Simulation summary

compound & symmetry & observed & theory & calculated band gap [eV] \\
\hline
Cs2GeP2 & Ibam & - & HSE06 & 1.92 \\
CaCdTi2O6 & R3, rhombohedral & - & r²SCAN & 3.24 \\
SbAsO$_{4}$ & P2$_{1}$/m & - & an optimally tuned hybrid with spin-orbit coupling & 5.55 \\
In$_{2}$Nb$_{3}$Br$_{9}$ & C2/m & - & HSE06 & 1.30 \\
Rb2NbO3(OH) & P1 & - & DD-r2SCANH with spin-orbit coupling & 6.82 \\
Zr$_{2}$BiN & P6$_{3}$/mmc & - & r2SCAN+rVV10 & 0.00 \\
cubic BaF2 & Fm-3m & band gap 10.6 eV (probably a direct gap, at 298 K, by two-photon absorption) & HSE06 & 8.83 \\
HfTiCl4 & Pmmn & - & r2SCAN+rVV10 & 0.90 \\